formula; space group; system; functional; result; experimental value
tetragonal ZrO2; #137; -; DFT-PBEsol; volume 11 Å³/atom; volume 11.13 Å³/atom (diffraction)
monoclinic YSc5N6; #10; neutral N monovacancy (site 3 of 4), 24-site supercell, all Δμ = 0 relative to the elemental phases; PET-MAD-S 1.6 (machine-learned potential); formation energy E_f 4.4 eV; -